## HfSeTe, sheet
PBE results
remark: doubtful: it includes the strain energy of another functional's geometry
formation enthalpy: -1.08 eV atom⁻¹

## PdNiSi$_2$ [No. 59]
optB88-vdW results
formation enthalpy: -0.32 eV atom⁻¹

## Pd2GeSi [Pmc21]
PBE results
formation enthalpy: -0.48 eV atom⁻¹

## TiVCN [No. 123]
SCAN results
remark: doubtful: it includes the strain energy of another functional's geometry
formation enthalpy: -1.15 eV atom⁻¹

## HfTiZr$_2$N$_4$ [No. 8], 1:1 superlattice
PET-OMat-S (machine-learned potential) results
formation enthalpy: -1.78 eV atom⁻¹

## CsCdBr3 [P63/mmc]
PBE+D3(BJ) results
remark: doubtful: it includes the strain energy of another functional's geometry
formation enthalpy: -1.48 eV atom⁻¹
expt.: formation enthalpy -743 kJ/mol (powder, 298.1 K, solution calorimetry)

## TiWAl2Co2 [P-4m2], 2 + 2 superlattice
PBE results
formation enthalpy: -0.24 eV atom⁻¹

## Sn4SSeTe2 [Pm, monoclinic]
rSCAN results
remark: doubtful: it includes the strain energy of another functional's geometry
formation enthalpy: -0.33 eV atom⁻¹

## Al$_2$GaP$_2$As [No. 44]
PBE+D2 results
remark: doubtful: it includes the strain energy of another functional's geometry
formation enthalpy: -0.50 eV atom⁻¹

## BaSrPt$_2$Al$_2$ [No. 25], 2:2 superlattice
r²SCAN results
remark: doubtful: it includes the strain energy of another functional's geometry
formation enthalpy: -0.83 eV atom⁻¹

## Y$_2$HfTiC$_8$ [No. 47], 1:1 superlattice
PBEsol results
formation enthalpy: 0.11 eV atom⁻¹

## BiRuO$_3$ [No. 161]
MACE-MPA-0 (machine-learned potential) results
formation enthalpy: -1.10 eV atom⁻¹

## PdGe [No. 194]
SCAN results
remark: doubtful: it includes the strain energy of another functional's geometry
formation enthalpy: -0.43 eV atom⁻¹

## MnFeCo$_6$ [No. 25], 1:1 superlattice
PBE results
remark: doubtful
formation enthalpy: 0.05 eV atom⁻¹

## In2Ga2Sb3P [Cmm2], 1 + 1 superlattice
PET-OMAD-S (machine-learned potential) results
formation enthalpy: -0.10 eV atom⁻¹

## VNbN2 [P-6m2]
LDA results
formation enthalpy: -1.53 eV atom⁻¹

## TiCoSi [No. 62]
PBEsol results
formation enthalpy: -0.89 eV atom⁻¹

## H$_2$Cd$_2$O$_2$BrCl [No. 156], 2:2 superlattice
LDA results
remark: doubtful: it includes the strain energy of another functional's geometry
formation enthalpy: -1.28 eV atom⁻¹

## TiMoC [No. 156]
MACE-MPA-0 (machine-learned potential) results
formation enthalpy: -0.52 eV atom⁻¹

## Sc$_2$TaNbAuAg [No. 8], 1:1 superlattice
PBEsol results
remark: doubtful: it includes the strain energy of another functional's geometry
formation enthalpy: -0.09 eV atom⁻¹

## ordered Hg$_{0.5}$Mg$_{0.5}$Se [No. 186]
PBEsol results
formation enthalpy: -0.69 eV atom⁻¹

## WCo$_2$Al [No. 123]
PET-OMat-S (machine-learned potential) results
formation enthalpy: -0.14 eV atom⁻¹

## YTaSiGe [Pc], 2 + 2 superlattice
PBEsol results
formation enthalpy: -0.54 eV atom⁻¹

## MgSnO$_3$ [No. 8]
SevenNet-l3i5 (machine-learned potential) results
formation enthalpy: -1.95 eV atom⁻¹